| compound | symmetry | method | remark | result | experiment |
|---|---|---|---|---|---|
| orthorhombic AsCuMn | Pnma | DFT-r2SCAN | - | maximum local magnetic moment 4.03 Bohr magnetons; magnetization 0.00 T; energetic preference for ferromagnetism over the lowest-lying alternative ordering -242 meV per magnetic atom | ordered moment = 4.3 μB (for Mn, give or take 0.2, at 6 K, by neutron diffraction, on a single crystal of Cu₀.₉₈Mn₀.₉₆As) |
| ScCr3S6 | R-3 | r²SCAN+rVV10 | - | maximum local magnetic moment 2.66 Bohr magnetons; magnetization 0.00 T; energetic preference for ferromagnetism over the lowest-lying alternative ordering -6.5 meV per magnetic atom | - |
| NaFeN | P42/mmc | DFT-r2SCAN | - | maximum local magnetic moment 2.65 Bohr magnetons; magnetization 0.00 T; modulus of the electron spin polarization P(EF) 0.0 %; energetic preference for ferromagnetism over the lowest-lying alternative ordering -250 meV per magnetic atom | - |
| monoclinic FeO6TeV | Pm | DFT-PBE | - | maximum local magnetic moment 3.46 Bohr magnetons; magnetization 0.00 T; energetic preference for ferromagnetism over the lowest-lying alternative ordering -28 meV per magnetic atom | - |
| rhombohedral F6GeNi | R-3 | r²SCAN+U | - | maximum local magnetic moment 1.77 Bohr magnetons; magnetization 0.00 T; energetic preference for ferromagnetism over the lowest-lying alternative ordering -1 meV per magnetic atom | - |
| Mn7Bi8 | P-3m1 | r²SCAN+rVV10 | - | maximum local magnetic moment 3.99 Bohr magnetons; magnetization 0.80 T; modulus of the electron spin polarization P(EF) 33 %; energetic preference for ferromagnetism over the lowest-lying alternative ordering 62 meV per magnetic atom | - |
| VFe5Si2 | P4/mmm | DFT-r2SCAN | - | maximum local magnetic moment 2.77 Bohr magnetons; magnetization 0.00 T; modulus of the electron spin polarization P(EF) 0.0 %; energetic preference for ferromagnetism over the lowest-lying alternative ordering -30 meV per magnetic atom | - |
| tetragonal CoI8LaY4 | P4/m | r²SCAN+U+rVV10 | - | maximum local magnetic moment 1.59 Bohr magnetons; magnetization 0.00 T; energetic preference for ferromagnetism over the lowest-lying alternative ordering -99 meV per magnetic atom | - |
| TlFeBr3 | Pnma | r²SCAN+rVV10 | - | maximum local magnetic moment 3.51 Bohr magnetons; magnetization 0.00 T; energetic preference for ferromagnetism over the lowest-lying alternative ordering -3 meV per magnetic atom | - |
| orthorhombic FeO2Rb | Pna21 | r²SCAN+U | - | maximum local magnetic moment 3.67 Bohr magnetons; magnetization 0.00 T; energetic preference for ferromagnetism over the lowest-lying alternative ordering -333 meV per magnetic atom | FeO2Rb (Pbca): ordered moment = 3.925 μB (for Fe, neutron powder diffraction) |
| monoclinic AuMn2Na3O6 | C2/m | r²SCAN+U+rVV10 | - | maximum local magnetic moment 3.28 Bohr magnetons; magnetization 0.00 T; energetic preference for ferromagnetism over the lowest-lying alternative ordering -28 meV per magnetic atom | - |
| monoclinic FeLiNi3O5 | Cm | r²SCAN+U | - | maximum local magnetic moment 3.93 Bohr magnetons; magnetization 0.00 T; energetic preference for ferromagnetism over the lowest-lying alternative ordering -109.4 meV per magnetic atom | - |
| monoclinic Br5KMnPd | P21/m | r²SCAN+U+rVV10 | - | maximum local magnetic moment 4.52 Bohr magnetons; magnetization 0.00 T; energetic preference for ferromagnetism over the lowest-lying alternative ordering -11 meV per magnetic atom | - |
| trigonal Ga2Mn2S5 | P-3m1 | DFT-r2SCAN | - | maximum local magnetic moment 4.27 Bohr magnetons; magnetization 0.00 T; energetic preference for ferromagnetism over the lowest-lying alternative ordering -57 meV per magnetic atom | - |
| orthorhombic AgO8P2Zn2 | Pmna | DFT-r2SCAN | - | maximum local magnetic moment 0.40 Bohr magnetons; magnetization 0.00 T; energetic preference for ferromagnetism over the lowest-lying alternative ordering -53.7 meV per magnetic atom | - |
| rhombohedral Co3I12Rb4 | R-3m | r²SCAN+U+rVV10 | the magnetic order is undecided | maximum local magnetic moment 2.59 Bohr magnetons; magnetization 0.00 T; modulus of the electron spin polarization P(EF) 0.0 %; energetic preference for ferromagnetism over the lowest-lying alternative ordering 0.0 meV per magnetic atom | - |
| monoclinic AgF8Sn | C2/m | DFT-r2SCAN | - | maximum local magnetic moment 0.44 Bohr magnetons; magnetization 0.00 T; energetic preference for ferromagnetism over the lowest-lying alternative ordering -4 meV per magnetic atom | - |
| CaCo2NiB2 | Cmmm | DFT-r2SCAN | - | maximum local magnetic moment 0.62 Bohr magnetons; magnetization 0.00 T; modulus of the electron spin polarization P(EF) 0.0 %; energetic preference for ferromagnetism over the lowest-lying alternative ordering -18 meV per magnetic atom | - |
| monoclinic MnNb2S3Te | Cc | r²SCAN+rVV10 | - | maximum local magnetic moment 4.11 Bohr magnetons; magnetization 0.00 T; energetic preference for ferromagnetism over the lowest-lying alternative ordering -19.4 meV per magnetic atom | - |
| monoclinic F11MnNaZr2 | C2/m | DFT-PBE | - | maximum local magnetic moment 4.22 Bohr magnetons; magnetization 0.00 T; energetic preference for ferromagnetism over the lowest-lying alternative ordering -1 meV per magnetic atom | - |
| rhombohedral MoN2Rb | R-3m | DFT-PBE | - | maximum local magnetic moment 0.40 Bohr magnetons; magnetization 0.00 T; modulus of the electron spin polarization P(EF) 0.0 %; energetic preference for ferromagnetism over the lowest-lying alternative ordering -1 meV per magnetic atom | - |
| tetragonal CoO6V2 | P42/mnm | DFT-r2SCAN | - | maximum local magnetic moment 0.44 Bohr magnetons; magnetization 0.14 T; modulus of the electron spin polarization P(EF) 100 %; energetic preference for ferromagnetism over the lowest-lying alternative ordering 9 meV per magnetic atom | CoO6V2 (C2/m): ordered moment = 4.77 μB (for Co, including a large orbital part, at 4 K, by neutron diffraction, on a powder); CoO6V2 (P-1): saturation moment per atom = 0.3222 μB (powder, in a saturating field, 2 K, magnetisation isotherm) |
| orthorhombic Li3MnN2 | Ibam | DFT-r2SCAN | - | maximum local magnetic moment 3.21 Bohr magnetons; magnetization 0.79 T | - |
| UAsN | P4/nmm | r²SCAN+rVV10 | the magnetic order is undecided | maximum local magnetic moment 1.42 Bohr magnetons; magnetization 0.38 T; modulus of the electron spin polarization P(EF) 83 %; energetic preference for ferromagnetism over the lowest-lying alternative ordering 0.0 meV per magnetic atom | - |